Crystal, Symmetry, System, Functional, Remark, Result, observed
BaNiS2, P4/nmm, "uniaxial [001] strain of +2%, laterally clamped", PBEsol, -, density of states within about 0.2 eV of the Fermi energy 0.513 states/eV per atom, -
InGa3O6, Cm, -, rSCAN, doubtful: it includes the strain energy of another functional's geometry, formation energy per atom -1.91 eV per atom, -
Ag3CuNi2Sn2, Pm, uniaxial strain ∥ [001]: +1%, r2SCAN, -, "strain energy per atom 0.422 meV atom⁻¹; uniaxial stress (+ tensile, − compressive) 0.900 GPa", -
MgLuIn3Al3, P-4m2, -, PET-OMat-S (machine-learned potential), -, elastic stiffness c44 13.58 GPa, -
GeSi3, P3m1, external pressure of 1 GPa, PBEsol, doubtful: the gap is so narrow that the bands may be inverted, directional harmonic mean hole mass ⟨1/m_h*⟩⁻¹ 0.205 mₑ, -
EuPdPtAs2, P4/nmm, -, PBE, -, calculated E_gap 0.00 eV, -
ZrGe3O8, C222, ε_biax = -3% in the (100) plane, rigid-ion Morse (force field), -, strain energy per atom 22.02 meV atom⁻¹; average in-plane stress (σ_xx + σ_yy)/2 (tensile > 0) -10.75 GPa, -
AgHfS2, R3m, -, SevenNet-l3i5 (machine-learned potential), without LO-TO splitting, highest Γ-point phonon frequency 291 cm⁻¹, -
InGa2AlSb4, Pm, -, PBEsol, -, S-wave velocity of the polycrystalline material 2.276 km/s; θ_D from elastic constants 242.2 K, -
Zr2Nb3N5, R-3m, at 3 GPa, PBE, doubtful, density of states within about 0.2 eV of the Fermi energy 0.461 states/eV per atom, -
AuCuIn8, C222, -1.5% biaxial strain in the (001) plane, PBEsol, -, average volume per atom 22.9 A^3/atom, -
YLuAl2O6, I-42m, -, PET-OMat-S (machine-learned potential), -, average volume per atom 10.1 A^3/atom, -
CuZnPb2O6, R3, -, MACE-MPA-0 (machine-learned potential), -, bulk modulus K 123 GPa, -
HgZnSbI, P3m1, -, PBE+D3(BJ), -, lowest zone-center optical phonon frequency (negative if imaginary) 12.51 cm⁻¹, -
YBi2O4Cl, P4/mmm, "+2.25% equibiaxial strain in (110), other strain components zero", PBEsol, -, strain energy per atom 8.423 meV atom⁻¹; average in-plane stress (σ_xx + σ_yy)/2 (tensile > 0) 3.781 GPa, -
Zr4WC5, R-3m, ε_biax = +2% in the (0001) plane, vdW-DF-C09, -, calculated E_gap 0.00 eV, -
AgAlPCl, R3m, -, PBE+D3(BJ), without LO-TO splitting, highest Γ-point phonon frequency 402 cm⁻¹, -
ZrSnS2Se2, C2, "uniaxial [010] strain of +3%, laterally clamped", PBE, -, mean distance to the closest neighbouring atom 2.470 Å; shortest Se nearest-neighbour distance 2.558 Å; maximum distance from Se to its first-shell neighbors 2.571 Å, -
Hg2Zn2S3Se, Pm, -, PBE, -, average volume per atom 24.3 A^3/atom, -
TiPtSi, Pnma, ε_biax = -2.4% in the (100) plane, r2SCAN, -, maximum distance from Ti to its first-shell neighbors 3.438 Å; (100) out-of-plane strain 2.329 %, -
TlCl, Cmcm, -, PBEsol, -, density ρ 6.859 g/cm3; mean distance to the closest neighbouring atom 2.945 Å; cell parameter a 4.192 Å; lattice constant b 11.88 Å; unit cell dimension c 4.663 Å; minimum Tl–neighbor distance d_min 2.945 Å, TlCl (Pm-3m): density = 7004 kg/m³ (303 K)
zirconium titanate (ZrTiO4), I-4m2, uniaxial strain ∥ [001]: -1.5%, GW (G0W0 from PBEsol), -, calculated E_gap 3.75 eV, "unstrained ZrTiO4 (alloy, Pbcn): band gap = 3.65 eV (diffuse reflectance at room temperature)"
rhombohedral LaAlO3, R-3c, +1% biaxial strain in the (0001) plane, LDA, -, lowest zone-center optical phonon frequency (negative if imaginary) 56.91 cm⁻¹, -
LiCo6P4, P-6m2, -, revTPSS, -, density of states within about 0.4 eV of the Fermi energy 0.542 states/eV per atom, -